DFT results

| Crystal | Space group | Case | Functional | Remark | Result | measured |
|---|---|---|---|---|---|---|
| W6Mo3Cr3C7N5 | P1 | +1% biaxial strain in the (001) plane | r²SCAN+SOC | - | N(E) within ~0.4 eV of EF 0.340 states/eV per atom | - |
| Rh3Cd2In | P4/mmm | - | PBEsol | - | ΔHf -0.22 eV atom⁻¹ | - |
| La3Pd2O7 | I4/mmm | - | PBEsol | - | N(E) within ~0.4 eV of EF 0.184 states/eV per atom | - |
| BaSrZn2Cl8 | I-4 | - | GLLB-SC | - | directionally averaged hole effective mass (harmonic mean) 1.698 m0 | - |
| Pb2HfZrO6 | Fm-3m | at the lattice parameters of Pb2HfTiO6 | PBEsol | - | calculated Eg 2.36 eV | - |
| C5H4N2O2 | P21/m | -1% uniaxial deformation along [010] | HSE06+D3 | - | volume per atom 9.7 Å3/atom | unstrained C5H4N2O2 (P21/m): volume = 10.17 Å³/atom (293 K, diffraction) |
| wolframite-type MgWO4 | - | ε_biax = +1% in the (001) plane, all other strains zero | GW (G0W0 from r²SCAN) | - | calculated direct band gap 5.428 eV | MgWO4 (P2/c): optical gap = 4.17 eV (at an unstated temperature, by ultraviolet–visible spectroscopy, on a sample made by solid-state reaction) |
| Fe2AuNi4 | Imm2 | - | EAM (force field) | - | volume per atom 12.0 Å3/atom | - |
| In3GaAs2Sb2 | Pmm2 | -1% uniaxial deformation along [010] | r²SCAN | - | volume per atom 30.1 Å3/atom | - |
| LaNi4Ga2Al | R-3m | - | PBEsol | - | mass per unit volume 7.623 g/cc; average nearest-neighbour interatomic distance 2.461 Å; lattice parameter a 4.023 Å; c-axis lattice parameter 25.18 Å; average nearest-neighbor distance at the 14-coordinate La site 3.201 Å | - |
| Mn6Pd5Ni | Immm | - | PBEsol | not the ground state | calculated Eg 0.00 eV | - |
| CaMgPb2P4 | Aem2 | - | SCAN+rVV10 | doubtful: it includes the strain energy of another functional's geometry | E − E(I-4 ordering) 18.91 meV/atom | - |
| rock salt CdTe | Fm-3m | ε_biax = +1.5% in the (110) plane, all other strains zero | MS-B86bl | - | N(E) within ~0.2 eV of EF 0.478 states/eV per atom; mean magnitude of the group velocity on the Fermi surface 5.366 10⁵ m/s; ΔE vs. the undeformed cell 3.476 meV/atom; ⟨σ∥⟩ (tension positive) 1.546 GPa | - |
| Pt5Ni3 | Cmmm | - | r²SCAN | - | magnetic moment per atom 0.55 μ_B/atom | - |
| MgPtNiIn | F-43m | 8 GPa | PBEsol | - | volume per atom 14.6 Å3/atom | - |
| K4Li2AlGaP4 | I222 | -0.75% biaxial strain in the (001) plane | mBEEF | - | calculated Eg 2.21 eV | - |
| CaPb2Te3 | Immm | at the lattice parameters of CaSn2Te3 | r²SCAN | - | me* 0.16 m0 | - |
| alpha-SnSe | - | shear strain of +1.12% between the [010] and [001] directions | HSE06 | - | calculated Eg 1.11 eV | unstrained SnSe (Pnma): band gap = 0.9 eV (approximate) |
| InRhF6 | R-3 | - | MS2 | doubtful: it includes the strain energy of another functional's geometry | ΔHf -1.98 eV atom⁻¹ | - |
| SnSTe | F-43m | on the lattice of ReSTe | TM | - | calculated Eg 0.00 eV | - |
| ScVO3 | Pnma | uniaxial strain ∥ [010]: +1%, transverse dimensions constant | PBEsol+DMFT | - | largest local d moment surviving at long times in the paramagnet 1.913 μ_B; instantaneous d-shell moment (maximum over sites) 2.136 μ_B | - |
| AlGa3AsSb3 | P3m1 | - | PET-OMat-S (machine-learned potential) | - | elastic-constant Debye temperature TD 260.2 K | - |
| Ba5Se2S2Te | Immm | - | HSE06 | - | volume per atom 36.4 Å3/atom | - |
| beta-tridymite SiO2 | - | shear strain of +3.6% between the [1-100] and [0001] directions | PBEsol | - | ΔE vs. the undeformed cell 3.093 meV/atom; shearing stress 1.581 GPa | - |
| Sr2ZrTaO6 | Fm-3m | uniaxial strain ∥ [110]: -1.5%, transverse dimensions constant | HSE06 | - | calculated Eg 0.00 eV | - |
| Mn16SnGe | C2/m | - | PET-OMat-S (machine-learned potential) | - | volume per atom 11.5 Å3/atom | - |
| Au2AgSn4 | R-3m | 1.5 GPa | r²SCAN | - | lattice parameter a 4.521 Å; c-axis lattice parameter 27.98 Å; mass per unit volume 9.824 g/cc; average nearest-neighbour interatomic distance 2.809 Å; shortest Ag–neighbor distance in the first coordination shell 2.775 Å; maximum distance from Ag to its first-shell neighbors 2.930 Å | - |
| ZrPt8 | I4/mmm | - | MACE-MPA-0 (machine-learned potential) | - | ΔHf -0.49 eV atom⁻¹ | - |
| NbCo3Al2 | P4/mmm | - | PBEsol+DMFT | - | largest local d moment surviving at long times in the paramagnet 0.149 μ_B; instantaneous d-shell moment (maximum over sites) 1.724 μ_B; mass enhancement factor 1.341 | - |
| ScGeBiTe4 | - | freestanding sheet | r²SCAN | - | me* 0.52 m0 | - |
| Ni2Cu7 | Immm | - | optPBE-vdW | - | N(E) within ~0.2 eV of EF 0.644 states/eV per atom | - |
| Ag3NbS2Se2 | Cmm2 | - | MN12-L | - | me* 0.67 m0 | - |